First-principles data

rock-salt KF
functional: HSE06 hybrid DFT
static εr: 6.0
experimental value: static permittivity 5.5 (table mostly at 300 K)

B1 Fe2 O12 P3 (P63/m)
functional: vdW-DF2
remark: in its own antiferromagnetic order
total magnetic moment per atom: 0.00 μB per atom

KEuSiS4 (P21), on the r2SCAN structure
functional: HISS
calculated E_gap: 1.88 eV
experimental value: band gap 1.72 eV

alpha-ZrCr2
functional: OFR2
bulk modulus B: 195 GPa
experimental value: bulk modulus 162 GPa (C15)